Computed values

Compound; Symmetry; Case; measured; Functional; Average volume per atom [Å^3/atom]
Hf5SiN8; I-4; -; -; DFT (LDA); 12.3
TiTaWCo9; P3m1; uniaxially strained by +2.4% along [0001]; -; DFT (PBEsol); 11.4
Sc3AlN4; P4/mmm; uniaxially strained by +1.2% along [110]; -; PET-OMAD-S+D3(BJ) (machine-learned potential); 10.4
MgCdSi; I-4m2; -; -; DFT (PBE); 22.9
ScAlGa6O12; P1; -; -; DFT (PBE); 11.1
HfTiSi2; Pmc2_1; uniaxially strained by -2.4% along [100]; -; DFT (PBEsol); 15.6
YSbI6; R3; -; -; PBE+D3(BJ); 40.9
Mg5Se4Te; I-4m2; -; -; DFT (r2SCAN); 27.6
Fe3CoNi8; P2/m; -; -; DFT (PBE); 11.1
cubic SrTiO3; -; uniaxially strained by +3% along [111]; unstrained SrTiO3 (Pm-3m): volume 11.91 Å³/atom (diffraction); rigid-ion Morse (force field); 12.3
Heusler MnNi2Ge; -; under an applied pressure of 2.5 GPa; -; DFT (PBEsol); 11.6
HfTiO4; Pmmn; under an applied pressure of 4 GPa; -; optB88-vdW; 10.4